HfRhGe (P-62m): calculated and measured properties

### Lattice constant c
| source | value | notes |
|---|---|---|
| PBEsol | 3.89 Å | calculated |
| r2SCAN | 3.913 Å | calculated |
| lab | 3.882 Å | X-ray powder diffraction |